compound & space group & case & functional & volume per atom [Å³ per atom] & expt. \\
\hline
Ba3NbSn2O9 & P-3m1, #164 & - & HISS & 14.3 & - \\
HfZrCN & R3m, #160 & - & r2SCAN & 12.3 & - \\
Sn3Pb5O12 & P1, #1 & ε_biax = +0.5% in the (001) plane & r2SCAN & 15.0 & - \\
HfNb2C2N & P3m1 & - & r2SCAN-L & 11.5 & - \\
RuPd2NiGe2 & P-4m2, #115 & +1.5% uniaxial deformation along [001] & HSE06 & 14.3 & - \\
Pt2Pd & I4/mmm, #139 & - & PBEsol & 14.8 & - \\
CuAl2-type iron digermanide & - & - & SevenNet-0 (machine-learned potential) & 14.4 & - \\
ZrAuCu & P-6m2, #187 & - & r2SCAN+rVV10 & 16.7 & - \\
scheelite hafnium germanate & - & -1.2% uniaxial deformation along [100] & PET-OMat-S (machine-learned potential) & 10.5 & unstrained HfGeO4 (I41/a): volume 10.34 Å³/atom (diffraction) \\
Ga5AlAs2Sb4 & P3m1 & - & r2SCANh & 26.7 & - \\
FeAu2Cu & P4/mmm, #123 & - & HSE06 & 15.3 & - \\
Cu2Hg2In2Te3S3 & P1 & - & MACE-MPA-0 (machine-learned potential) & 28.3 & - \\
CaSO4 (anhydrous calcium sulfate) & I41/amd, #141 & - & PET-OMAD-S (machine-learned potential) & 12.3 & CaSO4 (Cmcm): volume 12.63 Å³/atom (diffraction) \\
CoPd3 & P4/mmm, #123 & ε_biax = -1% in the (001) plane & HSE06 & 14.4 & - \\
NiTe (nickel monotelluride) & R-3m, #166 & - & HSE06+D3(BJ) & 19.1 & NiTe (P63/mmc): volume 18.15 Å³/atom (diffraction) \\
BeCd3Se2Te2 & C2, #5 & - & TM & 27.7 & - \\